{"compound": "Al3BP4", "space_group": "R3m, #160", "method": "PBE0", "theoretical smallest direct gap [eV]": 2.738}
{"compound": "TaMnCoAl", "space_group": "F-43m", "system": "at 4.5 GPa", "method": "hybrid DFT (HSE06)", "theoretical smallest direct gap [eV]": 1.555}
{"compound": "LiSr4B3N6", "space_group": "Im-3m", "method": "HLE16", "theoretical smallest direct gap [eV]": 4.359}
{"compound": "Mg2C3", "space_group": "C2/m, #12", "method": "hybrid DFT (HSE06)", "theoretical smallest direct gap [eV]": 3.129}
{"compound": "anatase-type ZrO2", "space_group": "I41/amd", "observed": "ZrO2 (monoclinic, P21/c): smallest direct gap = 5.3 eV (electron energy loss spectroscopy)", "method": "hybrid DFT (HSE06)", "theoretical smallest direct gap [eV]": 5.756}
{"compound": "YSAt", "space_group": "P21/m, #11", "method": "HSE03", "theoretical smallest direct gap [eV]": 3.714}
{"compound": "SnCaK4Se2Te2", "space_group": "Pm, #6", "system": "in the K4SnPbSe2Te2 lattice", "method": "DFT (r2SCAN)", "theoretical smallest direct gap [eV]": 1.540}
{"compound": "Tl2ZnCl2", "space_group": "I4/mmm, #139", "method": "DFT (LDA)", "theoretical smallest direct gap [eV]": 2.376}
{"compound": "Mg3NCl2I", "space_group": "Pm, #6", "method": "hybrid DFT (HSE06)", "theoretical smallest direct gap [eV]": 3.325}
{"compound": "2H-MoTe2", "space_group": "P63/mmc", "system": "+0.5% uniaxial strain along [11-20]", "observed": "unstrained MoTe2 (P63/mmc): smallest direct gap = 1.03 eV (room-temperature photoluminescence)", "method": "M08-HX", "theoretical smallest direct gap [eV]": 3.336}
{"compound": "wurtzite-derived BeSiN2", "system": "-1.6% (001) biaxial strain", "method": "GW (G0W0 from r²SCAN)", "remark": "doubtful: the result may have an error that comes from the set-up or the analysis", "theoretical smallest direct gap [eV]": 6.915}
{"compound": "α-Sb2Te3", "system": "sheared by +3.6% between the [11-20] and [0001] axes", "method": "HSEsol", "theoretical smallest direct gap [eV]": 0.371}
{"compound": "wurtzite CdO", "observed": "CdO (Fm-3m): smallest direct gap = 2.28 eV", "method": "hybrid DFT (HSE06)", "theoretical smallest direct gap [eV]": 1.109}
{"compound": "AlGaN2", "space_group": "R-3m, #166", "system": "under an applied pressure of 4.5 GPa", "method": "PBEsol+SOC", "theoretical smallest direct gap [eV]": 3.019}
{"compound": "Cs2Te5", "space_group": "C2/m, #12", "system": "in the Rb2Te5 lattice", "method": "DFT (r2SCAN)", "theoretical smallest direct gap [eV]": 0.864}
{"compound": "In5NP3As", "space_group": "Imm2, #44", "system": "-3% strain along the [100] axis, no transverse cell relaxation", "method": "HISS+SOC", "theoretical smallest direct gap [eV]": 0.817, "energy relative to the unstrained cell [meV/atom]": 10.12, "uniaxial stress, positive in tension [GPa]": -4.765}
{"compound": "ScK2SbTe3S", "space_group": "Pm, #6", "system": "uniaxial strain ∥ [001]: +2.4%", "method": "DFT (r2SCAN)", "theoretical smallest direct gap [eV]": 1.695}
{"compound": "W2SrBa2O9", "space_group": "R-3m, #166", "system": "sheared by +1.12% between the [1-100] and [0001] axes", "method": "rSCAN", "theoretical smallest direct gap [eV]": 3.149}
{"compound": "InB3P2Sb2", "space_group": "P-4m2, #115", "method": "hybrid DFT (HSE06)", "theoretical smallest direct gap [eV]": 0.530, "shear modulus (Hill average) [GPa]": 77.89, "Young's modulus (Hill average) [GPa]": 187.4, "elastic constant C11 [GPa]": 216.8, "elastic constant C12 [GPa]": 24.75, "elastic constant C13 [GPa]": 63.98}
{"compound": "Sn2S3Se", "space_group": "P-1", "system": "+1.6% biaxial strain in the (100) plane", "method": "r²SCAN+D3(BJ)", "theoretical smallest direct gap [eV]": 1.088}
{"compound": "RbCl2F", "space_group": "P4/mmm, #123", "method": "SCAN", "theoretical smallest direct gap [eV]": 2.724}
{"compound": "GeS2", "space_group": "Pnnm", "method": "hybrid DFT (HSE06)", "theoretical smallest direct gap [eV]": 1.232}
{"compound": "Os3Ti2P2", "space_group": "R3m, #160", "method": "r²SCAN-L", "remark": "doubtful: the gap is so narrow that the bands may be crossed or inverted", "theoretical smallest direct gap [eV]": 0.130}
{"compound": "Zn2SiGeSe6", "space_group": "R3, #146", "system": "+1.5% strain along the [0001] axis, no transverse cell relaxation", "method": "DD-r²SCANH", "theoretical smallest direct gap [eV]": 1.206}